Formula  Symmetry  System  Method  Remark  V/N [Å³ per atom]  experimental value
Ba$_{2}$ZrFeO$_{6}$  Fm$\bar{3}$m, no. 225  at a pressure of 12 GPa  DFT-PBE  doubtful  12  -
galena (PbS)  Fm-3m  -0.5% biaxial strain in the (001) plane  DFT (LDA)  -  24  unstrained PbS (Fm-3m): volume = 25.98 Å³/atom (200 K, diffraction)
zinc-blende AlN  -  -  revPBE+D3(BJ)  -  10  AlN (P63mc): volume = 10.43 Å³/atom (diffraction)
2H-WSSe  -  -  GFN1-xTB (tight binding)  -  18  -
Zn$_{6}$STe$_{5}$  Cm, no. 8  +1% equibiaxial strain in (010)  PET-MAD-S 1.6+D3(BJ) (machine-learned potential)  -  27  -
Zn$_{5}$Se$_{4}$Te  I$\bar{4}$m2, no. 119  -  PBEsol+D3(BJ)  -  23  -
Mg$_{2}$SiO$_{4}$  P$\bar{3}$m1, no. 164  -1.5% equibiaxial strain in (10$\bar{1}$0)  rigid-ion Morse (force field)  -  11  unstrained Mg2SiO4 (Pnma): volume = 10.34 Å³/atom (296 K, diffraction)
WAg  R$\bar{3}$m, no. 166  -  PET-OMat-S (machine-learned potential)  -  17  -
CdZnSe2  R3m  -  DFT-PBEsol  -  25  -
RuCo3GeSi3  R3  -  DFT-PBEsol  -  12  -
Al$_{4}$Te$_{2}$SeS  P3m1, no. 156  +1.6% equibiaxial strain in (0001)  PBE+D3(BJ)  -  27  -
CuHgSBr  Pmma, no. 51  +2% equibiaxial strain in (100)  DFT-PBE  -  26  unstrained CuHgSBr (Pmma): volume = 23.77 Å³/atom (diffraction)
ScInAl$_{4}$N$_{6}$  Cm, no. 8  -0.75% equibiaxial strain in (010)  DFT-PBEsol  -  12  -
HgZnSSe  R3m  +3% biaxial strain in the (0001) plane  DFT-PBE  -  26  -
LuAlTiO5  Amm2  at 6 GPa  PET-OMAD-S+D3(BJ) (machine-learned potential)  -  11  -
SrSbSe$_{3}$  R$\bar{3}$, no. 148  -  PBE+D3  -  32  -
BaFe$_{2}$PbO$_{6}$  P4/mmm, no. 123  -  DFT-PBEsol  -  12  -
CoSn-type FeSn  -  -  DFT (LDA)  not the ground state  17  volume = 18.15 Å³/atom (diffraction)
33R-SiC  R3m  -0.8% uniaxial strain along [0001]  DFT (r2SCAN)  -  10  unstrained SiC (P3m1): volume = 10.34 Å³/atom (diffraction)
Se$_{5}$Te  C2, no. 5  -  PBE+D3(BJ)  -  26  -
Hf3WO8  Pmmm  -  DFT-PBEsol  -  10  -
Ba$_{2}$SrTi$_{3}$O$_{9}$  Pm, no. 6  -2.4% equibiaxial strain in (001)  DFT (r2SCAN)  -  12  -
ScCo4Si  P-6m2  -2.4% biaxial strain in the (0001) plane  DFT-PBE  -  13  -
GdNi2  Fd-3m  -  PET-OMat-S (machine-learned potential)  -  15  -